Calculated properties

Q: What does MEAM (force field) give for tetragonal Mn3FeNi2 (P4/mmm) (ε_biax = -1.5% in the (110) plane) (remark: without LO-TO splitting)?
A: The top zone-centre optical mode is 323 cm⁻¹.

Q: What does DFT-PBEsol give for Ta2MoN3 (R32) (+2% uniaxial strain along [0001], other dimensions held) (remark: without LO-TO splitting)?
A: The top zone-centre optical mode is 558 cm⁻¹.

Task: estimate the DFT-PBEsol result for orthorhombic cadmium(II) telluride (CdTe) (Pmmn) (remark: without LO-TO splitting).
Answer: top zone-centre optical mode 168 cm⁻¹
Measurements on CdTe (F-43m) find a highest zone-centre phonon of 141 cm⁻¹ (Raman scattering).

Q: What does DFT-r2SCAN give for rhombohedral Ni3AgAu2In6 (R-3) (ε_biax = +3% in the (0001) plane) (remark: without LO-TO splitting)?
A: The top zone-centre optical mode is 233 cm⁻¹.

Q: What does DFT-PBEsol give for tetragonal Al3PSb2 (I-4m2) (P = 1.5 GPa) (remark: without LO-TO splitting)?
A: The top zone-centre optical mode is 388 cm⁻¹.

Task: estimate the DFT-PBEsol result for tetragonal Mg3ZrIr4 (P4/mmm) (remark: without LO-TO splitting).
Answer: top zone-centre optical mode 354 cm⁻¹

Q: What does DFT-r2SCAN give for Ni2Al (I4/mmm) (remark: without LO-TO splitting)?
A: The top zone-centre optical mode is 336 cm⁻¹.

Task: estimate the DFT-PBEsol result for Mg2Hg2SSe3 (P3m1) (remark: without LO-TO splitting).
Answer: top zone-centre optical mode 340 cm⁻¹